rhombohedral Hf4TaC5 in R-3m, +2% biaxial strain in (10-10), no Poisson relaxation; PET-OMAD-S (machine-learned potential); strain energy E_s 16.76 meV per atom; avg. in-plane stress (+ = tension) 10.94 GPa
tetragonal CsRbSnBr2Cl4 in I-4m2; GLLB-SC (remark: doubtful); directionally averaged hole effective mass (harmonic mean) 1.859 mₑ
tetragonal RbN2 in I4/mmm, +0.75% isotropic strain within the (100) plane; PBEsol; unit-cell parameter c 6.887 angstrom; density 2.988 g/cm3; ⟨d_NN⟩ 1.735 angstrom; shortest N–X distance (X in the first shell) 1.175 angstrom; longest N–neighbour distance in the first coordination sphere 1.175 angstrom; out-of-plane strain ε_⊥ for the (100) orientation -0.904 %
B1 potassium fluoride, at 8 gigapascals; PBE; cell volume per atom 16.6 Å3/atom [experiment: KF (Fm-3m) at ambient pressure: volume 19.11 Å³/atom (diffraction)]
tetragonal SnCO4 in I-4, -1.2% isotropic strain within the (001) plane; PBE; out-of-plane strain ε_⊥ for the (001) orientation 1.840 %
orthorhombic Ca2In2O5 in Ima2; PBE; longest In–neighbour distance in the first coordination sphere 2.279 angstrom
HfSnO4 in R-3m; r2SCAN; cell volume per atom 10.8 Å3/atom
rock-salt ScN in Fm-3m, +1.5% uniaxial strain along [001]; PBEsol; electronic DOS in a window of about ±0.2 eV centered on the Fermi energy 0.030 states/eV per atom; strain energy E_s 2.725 meV per atom; stress along the uniaxial loading direction (positive for tension) 5.264 GPa
monoclinic Co3Bi2S2 in C2/m; SevenNet-0 (machine-learned potential); shear modulus (VRH average) 9.95 GPa; Young's modulus (Voigt–Reuss–Hill average) 26.81 GPa; Poisson's ratio (Voigt–Reuss–Hill average) 0.347; polycrystalline longitudinal elastic wave velocity v_l 2.326 km/s; v_t (polycrystal) 1.125 km/s; Debye temperature from elastic constants 139.0 K
tetragonal copper(II) sulphide in P4_2/mmc, uniaxial strain ε = -1.5% along [110]; r2SCAN; mean strain normal to the load axis 0.730 %
monoclinic FeNiI4 in C2/m; rev-vdW-DF2; density 5.779 g/cm3; ⟨d_NN⟩ 2.747 angstrom; unit-cell parameter a 13.42 angstrom; lattice constant b 3.937 angstrom; unit-cell parameter c 6.867 angstrom; angle between the a and c axes of the conventional cell 99.87 degrees
orthorhombic MnRhSi in Pnma; PBE; magnetic moment per atom 1.16 Bohr magnetons per atom
rhombohedral Li2NbBiSe6 in R-3; r2SCAN; electronic DOS in a window of about ±0.2 eV centered on the Fermi energy 0.621 states/eV per atom
fluorite ruthenia; MACE-MPA-0 (machine-learned potential); total-energy difference E − E_Pa-3 203.1 meV per atom
cubic Ba2PbSnO6 in Fm-3m; PBEsol; bulk modulus B 131 GPa
cubic Hf6GaPb in Pm-3; PBE; E_f -0.08 eV per atom